Simulation summary

| compound | space group | system | method | remark | result | experimental value |
|---|---|---|---|---|---|---|
| orthorhombic Lu₃Fe₂Si₃ | Cmcm, #63 | - | PBE | - | total magnetic moment per atom 0.0 μ_B/atom | - |
| GaBP2 | P-4m2 | - | PET-OMAD-S (machine-learned potential) | - | bulk modulus B0 115 GPa | - |
| hexagonal CoCu | P6̄m2, #187 | +1.6% axial strain in the [112̄0] direction | MEAM (force field) | - | strain energy 1.670 meV atom⁻¹; σ (uniaxial, tension positive) 2.824 GPa | - |
| InAlSb2 | P-4m2 | +0.8% uniaxial strain along [001] | r²SCAN | without LO-TO splitting | highest phonon wavenumber at q = 0 (without LO–TO splitting) 312 cm-1 | - |
| monoclinic ordered CoNiGe₀.₅Si₁.₅ | Pm, #6 | under biaxial strain of -1.5% in the (100) plane | MACE-MPA-0 (machine-learned potential) | - | volume 12 Å³ per atom | - |
| tetragonal AgH₂N | I4̄, #82 | - | r²SCAN | - | calculated minimum vertical band gap 0.284 eV | - |
| cubic B₄P₃N | P4̄3m, #215 | - | LDA | - | lowest zone-centre optic mode frequency (negative when imaginary) 337.3 cm-1 | - |
| ScB2 | P6/mmm | on the lattice of YB2 | PBEsol | - | ⟨dNN⟩ 2.155 angstrom; Sc-site bond length averaged over the 12 nearest neighbours 2.686 angstrom | - |
| tetragonal Sr₂RuNbO₆ | I4/m, #87 | under biaxial strain of -1.5% in the (001) plane | MACE-MPA-0 (machine-learned potential) | - | volume 13 Å³ per atom | - |
| monoclinic Ta₂WC₃ | C2/m, #12 | +2.4% [010] uniaxial strain, lateral dimensions fixed | PET-OMAD-S (machine-learned potential) | - | strain energy 9.750 meV atom⁻¹; σ (uniaxial, tension positive) 11.82 GPa | - |
| tetragonal ordered Hf₀.₅Zr₀.₅O₂ | P4̄m2, #115 | under biaxial strain of +0.8% in the (001) plane | PBE | - | volume 12 Å³ per atom | - |
| rhombohedral zinc metastannate (ZnSnO₃) | R32, #155 | - | LDA | - | Debye temperature ΘD from the average sound velocity 451.5 K | - |
| alpha-quartz germanium dioxide | P3₂21, #154 | - | PBE | - | calculated band gap 3.4 eV | band gap 6.6 eV (hexagonal, quartz type) |
| Co2Ge | Pnma | -2.25% uniaxial strain along [100] | PBE | - | cell parameter a 4.924 angstrom; cell parameter along the b axis 3.856 angstrom; lattice parameter c 7.258 angstrom; calculated density 9.181 g cm⁻³; ⟨dNN⟩ 2.377 angstrom; shortest bond length from Co to its first coordination sphere 2.361 angstrom | Co2Ge (orthorhombic Co2Si-type, Pnma): a = 5.02, b = 3.82, c = 7.26 Å (XRD, on the paper's own axes); unstrained Co2Ge (hexagonal, P63/mmc): density 8.91 g/cm³ |
| rhombohedral Sn₃Ge₂C₉ | R3m, #160 | - | r²SCAN | - | mean density of states in a window of roughly ±0.4 eV centred on EF 0.109 states/eV per atom | - |
| monoclinic Ag₃Zn₃Sn₂ | Pm, #6 | under biaxial strain of +1% in the (010) plane | r²SCAN | - | mean density of states in a window of roughly ±0.2 eV centred on EF 0.280 states/eV per atom | - |
| rhombohedral RuCo₃Si₄ | R3, #146 | under biaxial strain of -1% in the (0001) plane | PBEsol | - | mean density of states in a window of roughly ±0.2 eV centred on EF 0.577 states/eV per atom; near-EF spin polarization -34.41 %; largest local spin magnetic moment μ_spin 0.254 μB; strain energy 2.794 meV atom⁻¹; average in-plane stress (tensile positive) -4.154 GPa | - |
| cubic silicon (Si) | Ia3̄, #206 | under biaxial strain of -2% in the (001) plane | PBE | - | strain energy 8.388 meV atom⁻¹; average in-plane stress (tensile positive) -3.707 GPa | - |
| tetragonal TaVSe₅ | I4mm, #107 | at 1.5 gigapascals | PBE | - | mean density of states in a window of roughly ±0.2 eV centred on EF 0.625 states/eV per atom; near-EF spin polarization 18.05 %; largest local spin magnetic moment μ_spin 0.492 μB | - |
| hexagonal WMo₂C₃ | P6̄m2, #187 | at 3 gigapascals | PET-OMAD-S (machine-learned potential) | - | volume 10 Å³ per atom | - |
| trigonal SnPtS₃Se | P3m1, #156 | under biaxial strain of +1.6% in the (0001) plane | PBE+D3(BJ) | - | volume 21 Å³ per atom | - |
| InAl5N2As4 | Pmm2 | - | PBEsol | - | enthalpy of formation -0.4 eV/atom | - |
| Pb2ZrGeO6 | I4mm | Amm2 order with 100% unlike pairs | SevenNet-0+D3(BJ) (machine-learned potential) | - | highest Γ-point phonon frequency of the simulation cell 776.8 cm-1; energy relative to the ordered Pmm2 structure -19.85 meV atom⁻¹ | - |
| cubic TiGe | F4̄3m, #216 | - | HSE06 | doubtful: the step to a band edge, which was taken from another method's bands, may not hold here | calculated band gap 0.7 eV | - |